{"compound": "SnSiO4", "space_group": "Cmmm, No. 65", "method": "HSE06 hybrid DFT", "volume [Å³ per atom]": 9.8}
{"compound": "CuNiZn2Ge", "space_group": "P2/c, No. 13", "system": "superlattice, 2/2 stacking", "method": "DFT (PBEsol)", "bulk modulus [GPa]": 125}
{"compound": "Nb6GeSb", "space_group": "Pm-3, No. 200", "system": "superlattice, 1/1 stacking", "method": "PBEsol+SOC", "density of states within about 0.4 eV of the Fermi level [states/eV per atom]": 1.023}
{"compound": "CuAgO3", "space_group": "P2, No. 3", "system": "superlattice, 2/2 stacking", "method": "r2SCAN meta-GGA", "electron effective mass [electron masses]": 1.06}
{"compound": "RuCoCuGa", "space_group": "P4mm, No. 99", "method": "r2SCAN meta-GGA", "volume [Å³ per atom]": 12.3}
{"compound": "VMoNi4", "space_group": "Pmmm", "system": "1 + 1 superlattice", "method": "PET-OMat-S (machine-learned potential)", "shear modulus (Hill average) [GPa]": 91.05, "Young's modulus (Hill average) [GPa]": 238.6, "Poisson's ratio (Hill average)": 0.310, "longitudinal speed of sound in a polycrystal [km/s]": 6.099, "transverse speed of sound in a polycrystal [km/s]": 3.198, "elastic Debye temperature [K]": 466.9}
{"compound": "KNaCd2Sb2", "space_group": "P-3m1, No. 164", "method": "r2SCAN meta-GGA", "formation energy [eV per atom]": -0.47}
{"compound": "VGeO2", "space_group": "R-3m", "method": "r2SCAN meta-GGA", "lattice constant a [Å]": 2.942, "lattice constant c [Å]": 19.29, "density [g/cm³]": 5.358, "mean distance to the nearest neighbour [Å]": 2.041, "mean distance from Ge to its 2 nearest neighbours [Å]": 2.155}
{"compound": "Cu2AlGaTe4", "space_group": "I-4", "system": "1 + 1 superlattice", "method": "PET-MAD-S 1.6 (machine-learned potential)", "formation energy [eV per atom]": -0.40}
{"compound": "SrCaGe2N2", "space_group": "P21/m, No. 11", "system": "superlattice, 2/2 stacking", "method": "DFT (PBEsol)", "volume [Å³ per atom]": 16.8}
{"compound": "FeCoRuGe", "space_group": "R-3m, No. 166", "system": "superlattice, 2/2 stacking", "method": "TM", "density of states within about 0.4 eV of the Fermi level [states/eV per atom]": 0.561, "spin polarisation near the Fermi level [%]": -8.62, "largest spin moment on one atom [μB]": 2.999}
{"compound": "Al2Si2SbP", "space_group": "Pc, No. 7", "system": "superlattice, 2/2 stacking", "method": "PET-MAD-S 1.6 (machine-learned potential)", "formation energy [eV per atom]": -0.22}
{"compound": "SnSe2", "space_group": "I-42d, No. 122", "method": "HSE06 hybrid DFT", "onset of strong absorption (10 per μm) [eV]": 2.758, "reflectance at 589 nm [%]": 23.40, "refractive index at 589 nm": 2.874, "extinction coefficient at 589 nm": 0.004, "refractive index at 193 nm": 1.807, "extinction coefficient at 193 nm": 1.729, "observed": "SnSe2 (P-3m1): refractive index = 2.88 (at 589 nm, least principal value)"}
{"compound": "SrLiP", "space_group": "P-6m2, No. 187", "method": "DFT (PBEsol)", "shear modulus (Hill average) [GPa]": 31.74, "Young's modulus (Hill average) [GPa]": 77.28, "elastic constant C11 [GPa]": 104.5, "elastic constant C12 [GPa]": 27.28, "elastic constant C13 [GPa]": 11.65, "elastic constant C33 [GPa]": 101.1}
{"compound": "hexagonal TaB2", "method": "HSE06 hybrid DFT", "density of states within about 0.4 eV of the Fermi level [states/eV per atom]": 0.291, "shear modulus (Hill average) [GPa]": 216.5, "Young's modulus (Hill average) [GPa]": 531.2, "elastic constant C11 [GPa]": 647.1, "elastic constant C12 [GPa]": 149.0, "elastic constant C13 [GPa]": 211.0, "observed": "shear modulus = 228 GPa (powder), Young's modulus = 550 GPa"}
{"compound": "Rh3Pt", "space_group": "I4/mmm", "method": "HLE17", "calculated band gap [eV]": 0.00}